First-principles data

Na2PtSe2 (Cmc21) by rev-vdW-DF2 -> cell volume per atom 22.6 Å³ per atom
KAuTe (P63/mmc) by r2SCAN+rVV10 -> cell volume per atom 30.3 Å³ per atom [lab value: volume = 30.36 Å³/atom (diffraction)]